D03 Fe₃Ga(110) surface, 4.0 Å thick layer by PBEsol => specific surface energy 2.18 J/m^2
Rb₂SrZnF₆ in P4/mmm by PBEsol => unit-cell edge length a 4.519 Å, c 8.593 Å, ρ_calc 4.145 g/cc, avg. NN distance rNN 2.288 Å, mean Sr–neighbor distance (6 nearest neighbors) 2.307 Å
zinc-blende HgSe in F-43m by r2SCAN => unit-cell edge length a 6.193 Å, ρ_calc 7.817 g/cc, avg. NN distance rNN 2.682 Å, shortest nearest-neighbor distance 2.682 Å [measured: a = 6.085 Å, density = 8.24 g/cm³ (zincblende, calculated from unit cell)]
BC₂N in Pmm2, V_{B}[0], 32-atom supercell, referenced to the pure elements by PET-OMat-S (machine-learned potential) => formation energy 5.85 eV
SnPbO₂ in P4/nmm, Pb_{Sn}[0], supercell size: 32 atoms by rev-vdW-DF2 => average outward breathing displacement of the defect's nearest neighbours 0.079 Å, maximum host-atom displacement Δr_max 0.079 Å
InGaNSb in R3m by rVV10 => mean density of states in a window of roughly ±0.4 eV centred on EF 0.248 states/eV per atom
In₂SeS in R3m by LDA => calculated smallest direct gap 0.253 eV
Ti₂CN in P4/mmm by rev-vdW-DF2 => mean density of states in a window of roughly ±0.2 eV centred on EF 0.323 states/eV per atom, average band velocity magnitude at EF 5.859 10⁵ m/s
Ga₄AlPAs₄ in Imm2 by r2SCAN => average electron effective mass 0.09 m₀
lithium zinc phosphide in F4̄3m by RPBE => hole conductivity effective mass (directional harmonic mean) 0.223 m₀
Rh₂CdSn in Fm3̄m, V_{Sn}[0], supercell size: 32 atoms by PBEsol => average outward breathing displacement of the defect's nearest neighbours 0.085 Å, maximum host-atom displacement Δr_max 0.125 Å
alpha-germanium selenide in Pnma, freestanding sheet, 1 monolayer by r²SCAN+rVV10 (remark: doubtful: it relaxed to a cell whose proportions differ from the given one's by over 8%) => VBM depth below vacuum 4.93 eV [measured: GeSe (orthorhombic (GeS-type, Pnma)): ionisation energy = 5.47 eV (photoemission)]
SnSiO₄(010) surface in Cmmm, 6.4 Å thick layer by PBEsol => specific surface energy 1.07 J/m^2
Cs₂BrI(110) surface in P4/mmm, 15.5 Å thick layer by r2SCAN => VBM depth below vacuum 5.33 eV
titanium orthosilicate(100) surface in Cmmm, 9.4 Å thick layer by PBEsol => electron affinity χ 6.81 eV
RhCoNiAl₃ in Immm by PBEsol => E_f -0.74 eV atom⁻¹